When AuCu3 (P63/mmc) (on the lattice of PdCu3) is calculated with HSEsol, the density of states N(E) averaged over approximately E_F ± 0.2 eV is 0.239 states/eV per atom.
When SrMgNI (P-3m1) is calculated with PET-MAD-S 1.6 (machine-learned potential) (remark: without LO-TO splitting), the highest phonon wavenumber at q = 0 (without LO–TO splitting) is 475 cm^-1.
When KNaMg2As2 (P4mm) is calculated with M06-HF, the calculated band gap is 5.5 eV.
We ran DFT (r2SCAN) on SrRhSb (P63/mmc) and found that its volumetric mass density is 6.491 g/cm3, its mean nearest-neighbour distance is 2.870 Å, its lattice parameter a is 4.455 Å, its lattice parameter c is 9.296 Å and its mean Rh-site bond distance (CN = 3) is 2.572 Å.
We ran hybrid DFT (HSE06) on RbLiWO4 (I-4) (-3.6% strain along the [001] axis, no transverse cell relaxation) and found that its calculated band gap is 6.5 eV.
We ran DFT (r2SCAN) on Ag2NaAsSe4 (I-4) (in the Ag2CuAsSe4 lattice) and found that its mean nearest-neighbour distance is 2.415 Å and its mean Na-site bond distance (CN = 4) is 2.628 Å.
When Ga4NP2Sb (P3m1) (+2% uniaxial strain along [1-100]) is calculated with MACE-MPA-0 (machine-learned potential), the minimum optical phonon frequency ω_min at the Γ point (imaginary modes negative) is 41.67 cm^-1.
We ran DD-r²SCANH on Cs3Bi2Br9 (P-3m1) (-1.5% biaxial strain in the (0001) plane) and found that its calculated minimum direct energy gap is 4.362 eV. When unstrained Cs3Bi2Br9 (P-3m1) is measured, the band gap is 2.5 eV.
When RbAlCl6 (P1) is calculated with DFT (PBEsol), the mean clamped-ion dielectric constant is 2.505 and the mean long-wavelength refractive index is 1.583.
When TlGa4AlP6 (P3m1) is calculated with DFT (PBEsol), the Debye temperature from elastic wave velocities is 377.2 K.
We ran MS-B86bl on CrCu3Se4 (P-43m) and found that its heat of formation is -0.3 eV per atom.
We ran hybrid DFT (HSE06) on Co2NiZnN (P4/mmm) and found that its magnetic moment is 0.6 μB per atom.
When TiMoN2 (Amm2) is calculated with DFT-LDA, the density of states N(E) averaged over approximately E_F ± 0.2 eV is 0.286 states/eV per atom.
We ran DFT (PBEsol) on HfGeAs (P4/nmm) and found that its (ρλ)_ab is 10.66 10⁻¹⁶ Ω m², its (ρλ)_c is 40.88 10⁻¹⁶ Ω m², its Poisson's ratio (Voigt–Reuss–Hill average) is 0.239, its longitudinal wave velocity of the polycrystalline aggregate is 4.796 km s⁻¹, its v_t (polycrystal) is 2.807 km s⁻¹ and its Debye temperature from elastic wave velocities is 353.4 K.
We ran r²SCAN+D3(BJ) on Rb2CaF4 (I4/mmm) and found that its V/N is 19 A^3/atom.
When Mg2Bi2O7 (C2/m) is calculated with DFT (r2SCAN) (remark: without LO-TO splitting), the highest phonon wavenumber at q = 0 (without LO–TO splitting) is 816 cm^-1.
When Cs5F4Cl (C2/m) is calculated with rMS-RPBEl (remark: doubtful), the orientationally averaged effective hole mass (harmonic average) is 5.843 mₑ.
We ran DFT (PBEsol) on Sr2TiGeO6 (Fm-3m) and found that its calculated minimum direct energy gap is 2.826 eV.
When MgCd3Hg2Te6 (P3m1) is calculated with MACE-MPA-0 (machine-learned potential) (remark: without LO-TO splitting), the highest phonon wavenumber at q = 0 (without LO–TO splitting) is 236 cm^-1.
We ran DFT (PBEsol) on In2Al2PAs3 (R3m) (remark: without LO-TO splitting) and found that its highest phonon wavenumber at q = 0 (without LO–TO splitting) is 365 cm^-1.
When V (Pm-3n) is calculated with DFT-LDA, the calculated band gap is 0.0 eV. Measurements on V (Im-3m) find a band gap of 0 eV (a metal, no gap).
When Rb4Pt2S2TeSe (Cm) is calculated with DFT (r2SCAN) (remark: doubtful), the average electron effective mass is 0.63 mₑ.
When YCuAu2 (I4/mmm) is calculated with MACE-MPA-0 (machine-learned potential) (remark: without LO-TO splitting), the highest phonon wavenumber at q = 0 (without LO–TO splitting) is 157 cm^-1.
We ran hybrid DFT (HSE06) on LiZn2GaCd (I-4m2) (remark: doubtful: it relaxed to a cell whose proportions differ from the given one's by over 8%) and found that its calculated band gap is 0.0 eV.